Simulation summary

LAK gives a molybdenum-for-tungsten substitution in Ta1 W1 (space group Cmmm) (with 25% molybdenum) a near-Fermi-level density of states (DOS, window half-width ≈ 0.4 eV) of 0.710 states/eV per atom.

WC predicts that a neutral missing niobium atom in C1 Hf1 N1 Nb1 (space group P3m1) (36-atom supercell) has a near-Fermi-level density of states (DOS, window half-width ≈ 0.4 eV) of 0.239 states/eV per atom.

PW91 gives an iron-for-cobalt substitution in Co1 Cu1 Si4 (space group R-3m) (on 1 of 4 sublattice sites) a near-Fermi-level density of states (DOS, window half-width ≈ 0.4 eV) of 0.296 states/eV per atom.

DFT (PBE) predicts that C1 Ge1 Si2 (space group Cm) has a near-Fermi-level density of states (DOS, window half-width ≈ 0.4 eV) of 0.115 states/eV per atom.

DFT (PBEsol) predicts that a cobalt-for-nickel substitution in Ni1 Si2 (space group Fm-3m) (on 1 of 16 sublattice sites) (remark: doubtful) has a near-Fermi-level density of states (DOS, window half-width ≈ 0.4 eV) of 0.307 states/eV per atom.

DFT (PBEsol) gives Bi2Se (space group I41/amd) a near-Fermi-level density of states (DOS, window half-width ≈ 0.4 eV) of 0.337 states/eV per atom.

r2SCAN meta-GGA gives a selenium-for-sulfur substitution in Nb1 Pb1 S2 (space group P6_3/mmc) (with 6.25% selenium) (remark: doubtful) a near-Fermi-level density of states (DOS, window half-width ≈ 0.4 eV) of 0.337 states/eV per atom.

DFT (PBE) gives 6R-CaSi2 a near-Fermi-level density of states (DOS, window half-width ≈ 0.4 eV) of 0.180 states/eV per atom.

MS2 gives Zr2Ti2Mg3Cd (space group I4mm) a near-Fermi-level density of states (DOS, window half-width ≈ 0.4 eV) of 0.715 states/eV per atom.

DFT (PBE) predicts that a neutral Al-on-Cu antisite (site 2 of 2) in Cu3Al (space group P4/mmm) (32-atom cell) has a near-Fermi-level density of states (DOS, window half-width ≈ 0.4 eV) of 0.297 states/eV per atom.

r2SCAN meta-GGA predicts that a two-dimensional structure of Se2 Ta1 (remark: doubtful) has a near-Fermi-level density of states (DOS, window half-width ≈ 0.4 eV) of 0.628 states/eV per atom.

r2SCAN meta-GGA gives a tungsten-for-niobium substitution (site 1 of 2) in C2 Nb1 Si1 (space group P3m1) (on 1 of 8 sublattice sites) a near-Fermi-level density of states (DOS, window half-width ≈ 0.4 eV) of 0.305 states/eV per atom.

DFT (PBEsol) gives As substituting for P (next to 3 Ta and 3 W) in TaWMoP3 (space group P3m1) (1 in 12) a near-Fermi-level density of states (DOS, window half-width ≈ 0.4 eV) of 0.416 states/eV per atom.

DFT (PBEsol) gives Ta substituting for Zr in C15 ZrFe2 (space group Fd-3m) (12.5% Ta) a near-Fermi-level density of states (DOS, window half-width ≈ 0.4 eV) of 0.985 states/eV per atom, a near-E_F spin polarization of -14.85 %, a total spin moment per cell of 23.7 μB and a highest spin moment of any atom of 1.739 μB.

DFT (PBE) predicts that Al1 Fe1 La2 O6 (space group P4/mmm) has a near-Fermi-level density of states (DOS, window half-width ≈ 0.4 eV) of 0.312 states/eV per atom, a near-E_F spin polarization of -76.00 %, a highest spin moment of any atom of 1.370 μB and an enthalpy of mixing ΔH_mix from the Pm-3m end members LaAlO3 and LaFeO3 of 37.71 meV atom⁻¹.

SCAN gives brunogeierite (GeFe2O4) a near-Fermi-level density of states (DOS, window half-width ≈ 0.4 eV) of 0.336 states/eV per atom, a near-E_F spin polarization of -97.29 % and a highest spin moment of any atom of 3.637 μB. Experimentally, it has an ordered moment of 3 μB (for Fe, give or take 0.1, in a non-coplanar order with six propagation vectors, by neutron diffraction, on a single crystal).

DFT (PBEsol) gives Se1 Te1 (space group P4/mmm) a near-Fermi-level density of states (DOS, window half-width ≈ 0.4 eV) of 0.588 states/eV per atom.

WC predicts that Fe (space group Fm-3m) (remark: doubtful) has a near-Fermi-level density of states (DOS, window half-width ≈ 0.4 eV) of 1.625 states/eV per atom.

r2SCAN meta-GGA predicts that Zr substituting for Hf (site 3 of 4) in Hf2TiCN2 (space group P3m1) (25% Zr) has a near-Fermi-level density of states (DOS, window half-width ≈ 0.4 eV) of 0.292 states/eV per atom.

MS2 predicts that a neutral arsenic-on-palladium antisite defect in As2 Ca1 Pd2 (space group I4/mmm) (25-atom supercell) has a near-Fermi-level density of states (DOS, window half-width ≈ 0.4 eV) of 0.358 states/eV per atom.

DFT (PBEsol) predicts that a neutral missing germanium atom (site 5 of 5) in ordered Sn0.2Si0.3Ge0.5 (space group Cm) (30-atom supercell) has a near-Fermi-level density of states (DOS, window half-width ≈ 0.4 eV) of 0.245 states/eV per atom.

r2SCAN meta-GGA gives an indium-for-zinc substitution in C15 ZrZn2 (space group Fd-3m) (on 1 of 16 sublattice sites) (remark: doubtful) a near-Fermi-level density of states (DOS, window half-width ≈ 0.4 eV) of 0.889 states/eV per atom.

vdW-DF-cx predicts that a neutral H interstitial in HfRh3 (space group Pm-3m) (32-atom cell) has a near-Fermi-level density of states (DOS, window half-width ≈ 0.4 eV) of 0.853 states/eV per atom.

AM05 gives Hf2 O8 Ti1 V1 (space group P-1) (remark: doubtful) a near-Fermi-level density of states (DOS, window half-width ≈ 0.4 eV) of 0.280 states/eV per atom and a near-E_F spin polarization of 94.88 %.

r2SCAN meta-GGA gives C2 Ti1 W1 (space group P-6m2) a near-Fermi-level density of states (DOS, window half-width ≈ 0.4 eV) of 0.375 states/eV per atom.

LDA (VWN) predicts that RuCuAl4 (space group P4/mmm) has a near-Fermi-level density of states (DOS, window half-width ≈ 0.4 eV) of 0.480 states/eV per atom.

rev-vdW-DF2 predicts that Br6 Mn1 Nb1 (space group P-31m) (remark: doubtful) has a near-Fermi-level density of states (DOS, window half-width ≈ 0.4 eV) of 0.352 states/eV per atom and a near-E_F spin polarization of -42.38 %.

r2SCAN meta-GGA gives infinite-layer CaCuO2 a near-Fermi-level density of states (DOS, window half-width ≈ 0.4 eV) of 0.178 states/eV per atom.

PBE+D3(BJ) predicts that Se3 Te1 Ti1 Zr1 (space group Pm) has a near-Fermi-level density of states (DOS, window half-width ≈ 0.4 eV) of 0.343 states/eV per atom.

DFT (PBE) gives LuZrPt2Au2 (space group Cm) a near-Fermi-level density of states (DOS, window half-width ≈ 0.4 eV) of 0.377 states/eV per atom.

optB88-vdW gives a neutral missing lanthanum atom in La1 Sb1 Te1 (space group P4/nmm) (24-atom supercell) (remark: doubtful) a near-Fermi-level density of states (DOS, window half-width ≈ 0.4 eV) of 0.525 states/eV per atom.

DFT (PBE) gives Al1 B1 Ga1 In1 Sb4 (space group Cm) a near-Fermi-level density of states (DOS, window half-width ≈ 0.4 eV) of 0.120 states/eV per atom, a highest Γ-point phonon frequency of the simulation cell of 466.0 cm-1 and an enthalpy of mixing ΔH_mix from the Cm end members InGaAl2Sb4 and InGaB2Sb4 of 37.42 meV atom⁻¹.